Computed values

formula	space group	system	functional	remark	volume [Å³ per atom]	lab value
Cs2HOCl	P21/m	-	MACE-MPA-0 (machine-learned potential)	-	29.9	-
ZrTi2Se6	P-3m1	-	HSE06+D3(BJ)	-	21.4	-
CaLaRu4P4	Cmmm	-	r²SCAN	-	17.3	-
La2SnSi3Sb2	Fmmm	-	PET-OMat-S (machine-learned potential)	-	24.1	-
BaPtAu4	Cmmm	at 2 GPa	optB88-vdW	-	21.5	-
ordered CsBr0.75I0.25	Cmmm	-	PET-OMAD-S (machine-learned potential)	-	48.7	-
ZrSH2	R3m	-	r²SCAN	-	11.3	-
HRhS2	Pmn21	-	HSE06+D3	-	15.8	-
NaLiAu2F8	C2/m	+3.6% biaxial strain in the (001) plane	PBE0	-	15.5	-
MnNi3Ga2	P-3m1	-	LDA	-	11.3	-
barium fluorotitanate	R-3m	-	PET-OMat-S (machine-learned potential)	-	15.0	-
RhLi2Ga	P4/mmm	-	PET-MAD-S 1.6 (machine-learned potential)	-	13.4	RhLi2Ga (F-43m): volume = 13.72 Å³/atom (diffraction)
TiCr3	Immm	-	HSE06	-	12.2	-
Sr2YAlAg2Se6	Cm	-	PBEsol	-	23.8	-
NaAlSe2	I4/mcm	-	r²SCAN+SOC	-	23.1	NaAlSe2 (C2/c): volume = 24.88 Å³/atom (diffraction)
Mg2LaPt2	I4/mmm	-	HSE03	-	21.2	-
MnP-type nickel monosilicide	Pnma	+1% uniaxial strain along [100]	PBEsol	-	11.8	unstrained NiSi (Pnma): volume = 12.15 Å³/atom (diffraction)
Zn2Ga2S5	P-3m1	-	optB88-vdW	-	19.8	-
niobium(IV) selenide	P63/mmc	-	r²SCAN+D3(BJ)	-	21.7	NbSe2 (P-6m2): volume = 22.24 Å³/atom (diffraction)
NiAuCu2Sn8	I4/mmm	-	r²SCAN+rVV10	-	22.1	-
BeCdSn2SbAs3	Cm	-	r²SCAN	-	26.5	-
SrCaZn2Cl8	I-4	-	r²SCAN	-	24.4	-
Na2H2SSe	Pm	-	SevenNet-l3i5 (machine-learned potential)	doubtful: it relaxed to a cell whose proportions differ from the given one's by over 8%	19.3	-
ordered CdS0.5Te0.5	R-3m	at 2 GPa	r²SCAN+rVV10	-	23.1	-
Y4RuCu3	P4/mmm	-	PBEsol	-	19.8	-
La3ZnIn2	P4/mmm	-	MS-B86bl	-	29.2	-
BeZn2STe2	P63mc	-3% biaxial strain in the (11-20) plane	PBEsol	-	22.2	-
Al2Ga2N3As	P3m1	-	r²SCAN	-	13.4	-
SrTiIr	P4/nmm	-	r²SCAN	-	25.8	-
LaTi2PdRh	I4mm	-	r²SCAN	-	20.3	-
Au10ZnAg	C2/m	-	r²SCAN	-	17.2	-
SrCa2Se3	P-3m1	-	PET-OMat-S+D3(BJ) (machine-learned potential)	-	26.9	-